Compound, Space group, Case, Functional, Remark, Result, observed
Ga6ZrMg, "P4/mmm, #123", -, GGA-PBEsol, without LO-TO splitting, top zone-centre optical mode 246 cm⁻¹, -
PdCaN, "P4_2/mmc, #131", on the lattice of CaNiN, HSE, -, computed band gap Eg 0.00 eV, -
In4Se3S, "R3m, #160", -1% biaxial strain in the (0001) plane, optB86b-vdW, -, computed band gap Eg 0.60 eV, -
Tl4O4ClFI2, "Fmm2, #42", -, rVV10, -, bulk modulus 30 GPa, -
AlGa5N4P2, "P3m1, #156", -, r²SCAN, -, lowest optical phonon frequency at Γ (imaginary shown as negative) 56.69 cm⁻¹, -
AlGaIn6P8, "R3m, #160", -, PET-OMAD-S (machine-learned potential), -, bulk modulus 69 GPa, -
SrTa2Pt2, I4/mmm, -, PET-OMat-S (machine-learned potential), -, lowest optical phonon frequency at Γ (imaginary shown as negative) 97.32 cm⁻¹, -
SnGe3Se8, P-4, -, GLLB-SC, -, harmonic mean of the directional hole effective masses 0.490 mₑ, -
AuWTi, "P-3m1, #164", -, OFR2, -, N(E) within ~0.2 eV of EF 0.860 states/eV per atom, -
Ti3Nb, Cmcm, -, HSE, -, computed band gap Eg 0.00 eV, "Ti3Nb (phase not stated): band gap 0 eV (a metal, no gap)"
AgMn2InTe4, I-42m, -, r²SCAN+SOC, -, computed band gap Eg 1.40 eV, -
AlB2-type scandium diboride, -, -, GGA-PBEsol, -, N(E) within ~0.4 eV of EF 0.296 states/eV per atom; polycrystalline shear modulus in the Voigt-Reuss-Hill approximation 202.1 GPa; modulus of elasticity (Hill average) 453.9 GPa; elastic tensor component C11 510.4 GPa; elastic tensor component C12 52.21 GPa; elastic tensor component C13 77.33 GPa, Young's modulus 480 GPa (experiment quoted from Levchenko et al.)
In2Mg2S2Se3, "P-3m1, #164", -, DFT-LDA, -, ΔHf -0.95 eV per atom, -
HfMg2S3O, "Cm, #8", -, HSE12s, -, lowest optical phonon frequency at Γ (imaginary shown as negative) 85.20 cm⁻¹, -
SnCd2SiSb4, "I-42m, #121", -, MACE-MPA-0 (machine-learned potential), -, lowest optical phonon frequency at Γ (imaginary shown as negative) 33.40 cm⁻¹, -
Mg4HgS2Te3, "R3m, #160", -, r²SCAN+rVV10, -, effective mass of electrons 0.15 mₑ, -
wurtzite boron arsenide, "P6_3mc, #186", -, GGA-PBEsol, -, ε∞ (isotropic average) 9.714; static refractive index n(0) averaged over directions 3.117, "BAs (F-43m): refractive index 3.02 (single crystal, at 778 nm, Brewster angle)"
Cd2GeSiAs2P2, "C2, #5", -, r²SCAN+SOC, -, effective mass of electrons 0.10 mₑ, -
Au2ScLaO6, "P2/m, #10", -, SevenNet-0 (machine-learned potential), -, mean atomic volume 14.9 Å^3/atom, -
MgZr3, "Pmmm, #47", -, HISS, -, computed band gap Eg 0.00 eV, -
Na2CdSTe, P3m1, +1.12% shear strain between [1-100] and [0001], mBJ, -, computed band gap Eg 2.57 eV, -
Sn4Mn, "Fmmm, #69", -, LDA+SOC, -, N(E) within ~0.4 eV of EF 0.681 states/eV per atom; largest single-site spin moment (m_max) 2.076 μB; magnitude of the largest atomic orbital magnetic moment 0.075 μB, -
LiLu2RuO6, P21/c, -1.6% uniaxial strain along [010], GGA-PBEsol, -, mean atomic volume 10.7 Å^3/atom, -
Zn3MgHg2S6, "Cm, #8", -, r²SCAN, without LO-TO splitting, top zone-centre optical mode 361 cm⁻¹, -